Computed values

Ru2Pt (C2/m)
functional: DFT-r2SCAN
unit-cell parameter a: 9.995 Å
cell parameter along the b axis: 2.729 Å
c lattice constant: 6.421 Å
volumetric mass density: 15.54 g/cm³
mean NN distance: 2.627 Å
∠(a, c) of the conventional cell: 104.2 degrees

Ge₂Sb₂Se₅ (Cm), under biaxial strain of +0.8% in the (010) plane
functional: DFT-r2SCAN
unit-cell parameter a: 12.81 Å
cell parameter along the b axis: 5.701 Å
c lattice constant: 9.046 Å
volumetric mass density: 5.342 g/cm³
mean NN distance: 2.619 Å
minimum first-shell distance around Ge: 2.526 Å

Se₂S (C2), under biaxial strain of -3% in the (001) plane
functional: PBE+D3(BJ)
unit-cell parameter a: 6.688 Å
cell parameter along the b axis: 4.114 Å
c lattice constant: 4.975 Å
volumetric mass density: 4.611 g/cm³
mean NN distance: 2.280 Å
minimum first-shell distance around Se: 2.280 Å

GeTaCSn (P3m1)
functional: DFT-PBEsol
unit-cell parameter a: 3.274 Å
c lattice constant: 15.89 Å
volumetric mass density: 8.649 g/cm³
mean NN distance: 2.317 Å
minimum first-shell distance around C: 2.025 Å
maximum distance from C to its first-shell neighbors: 2.245 Å

LaAgZn (P-6m2)
functional: DFT-PBE
unit-cell parameter a: 4.744 Å
c lattice constant: 3.682 Å
volumetric mass density: 7.222 g/cm³
mean NN distance: 2.926 Å
minimum first-shell distance around La: 3.300 Å
maximum distance from La to its first-shell neighbors: 3.682 Å

CuAl₂SiO₆ (P-6m2), under an applied pressure of 3 GPa
functional: DFT-PBE
unit-cell parameter a: 3.050 Å
c lattice constant: 12.76 Å
volumetric mass density: 3.904 g/cm³
mean NN distance: 1.781 Å
Cu-site bond length averaged over the 3 nearest neighbours: 1.761 Å

SiGe (P63mc)
functional: DFT-PBE
unit-cell parameter a: 3.950 Å
c lattice constant: 19.59 Å
volumetric mass density: 3.789 g/cm³
mean NN distance: 2.422 Å
minimum first-shell distance around Ge: 2.425 Å
maximum distance from Ge to its first-shell neighbors: 2.449 Å

Bi₂CoNiO₆ (P4mm), -1% [001] uniaxial strain
functional: rev-vdW-DF2
unit-cell parameter a: 3.719 Å
c lattice constant: 8.342 Å
volumetric mass density: 9.088 g/cm³
mean NN distance: 1.983 Å
minimum first-shell distance around Co: 1.831 Å
maximum distance from Co to its first-shell neighbors: 1.884 Å

ordered Ge₁.₅Si₁.₅N₄ (C2), under biaxial strain of -1.5% in the (001) plane
functional: DFT-PBEsol
unit-cell parameter a: 9.225 Å
cell parameter along the b axis: 6.538 Å
c lattice constant: 6.554 Å
volumetric mass density: 4.816 g/cm³
mean NN distance: 1.752 Å
minimum first-shell distance around Si: 1.723 Å

K₃W₄O₁₂ (Im-3m), under an applied pressure of 12 GPa
functional: DFT-PBEsol
unit-cell parameter a: 7.650 Å
volumetric mass density: 7.748 g/cm³
mean NN distance: 2.036 Å
minimum first-shell distance around O: 1.913 Å
maximum distance from O to its first-shell neighbors: 1.913 Å
(V − V0)/V0: -4.637 %

YCo₄B (P6/mmm)
functional: DFT-PBE
unit-cell parameter a: 5.009 Å
c lattice constant: 6.815 Å
experiment: a = 5.02 Å (CeCo4B type, 298 K)

corundum-type vanadium(III) oxide
functional: DFT-PBE
unit-cell parameter a: 4.859 Å
c lattice constant: 14.33 Å
volumetric mass density: 5.096 g/cm³
mean NN distance: 1.972 Å
minimum first-shell distance around O: 1.972 Å
maximum distance from O to its first-shell neighbors: 2.040 Å
experiment: a = 4.94, c = 13.95 Å (D5_1 type (corundum)), density 4.87 g/cm³ (293 K)

NbW₄MoC₆ (P-6m2)
functional: DFT-PBEsol
unit-cell parameter a: 2.917 Å
c lattice constant: 17.01 Å
volumetric mass density: 13.20 g/cm³
mean NN distance: 2.187 Å
minimum first-shell distance around W: 2.164 Å
maximum distance from W to its first-shell neighbors: 2.210 Å

stannite CZTSe, under an applied pressure of 2 GPa
functional: DFT-PBEsol
unit-cell parameter a: 5.611 Å
c lattice constant: 11.22 Å
volumetric mass density: 5.894 g/cm³
mean NN distance: 2.397 Å
minimum first-shell distance around Zn: 2.436 Å
maximum distance from Zn to its first-shell neighbors: 2.436 Å
experiment: Cu2ZnSnSe4 (stannite, I-42m) at ambient pressure: density 5.67 g/cm³ (298 K); Cu2ZnSnSe4 (I-42m) at ambient pressure: a = 5.696, c = 11.385 Å

NaAsTe₂ (P4/mbm), under an applied pressure of 3 GPa
functional: DFT-PBEsol
unit-cell parameter a: 7.047 Å
c lattice constant: 3.821 Å
volumetric mass density: 6.181 g/cm³
mean NN distance: 2.940 Å
minimum first-shell distance around As: 2.867 Å
maximum distance from As to its first-shell neighbors: 2.867 Å

Na₃Cl₂Br (I4/mmm), under biaxial strain of +3% in the (110) plane
functional: DFT-PBEsol
unit-cell parameter a: 4.081 Å
c lattice constant: 17.61 Å
volumetric mass density: 2.491 g/cm³
mean NN distance: 2.826 Å
minimum first-shell distance around Br: 2.825 Å
maximum distance from Br to its first-shell neighbors: 3.017 Å